First-principles data

Within r2SCAN+rVV10, C3N5Y (#61) is found to have a mean atomic volume of 10 Å³/atom.

Pb2Ra5Te4 (#166) was studied in optB86b-vdW, where its mean atomic volume equals 44 Å³/atom.

Within r2SCANh, O6PbY2Zr (#146) is found to have a mean atomic volume of 15 Å³/atom.

Within r²SCAN, MgS4Tb2 (#29) is found to have a mean atomic volume of 22 Å³/atom.

CuAlSn2P4 (I-4) was studied in r2SCAN+rVV10, where its mean atomic volume equals 22 Å³/atom.

CaC2 (P42/mnm) was studied in r²SCAN, where its mean atomic volume equals 17 Å³/atom. Experimentally, CaC2 (P-1) has a volume of 16.32 Å³/atom (diffraction).

Within r²SCAN, Al3BaGe (#107) is found to have a mean atomic volume of 23 Å³/atom.

Within r²SCAN, Ga5Mn2Nb (#123) is found to have a mean atomic volume of 15 Å³/atom.

AsCa3P (#62) was studied in r²SCAN, where its mean atomic volume equals 26 Å³/atom.

Within r²SCAN, TlTaO3 (P4mm) is found to have a mean atomic volume of 16 Å³/atom.

Within r²SCAN, HfMg4N4 (#58) is found to have a mean atomic volume of 12 Å³/atom.

Within r²SCAN, BeN2W (#160) is found to have a mean atomic volume of 9 Å³/atom.

Within r2SCAN+rVV10, CsIn3Te4 (#124) is found to have a mean atomic volume of 35 Å³/atom.

HfInS5Sb (#11) was studied in r2SCAN+rVV10, where its mean atomic volume equals 24 Å³/atom.

Ba4O12Ta3Ti (#123) was studied in r²SCAN, where its mean atomic volume equals 14 Å³/atom.

Mg3Mo (P4/nmm) was studied in r²SCAN, where its mean atomic volume equals 21 Å³/atom.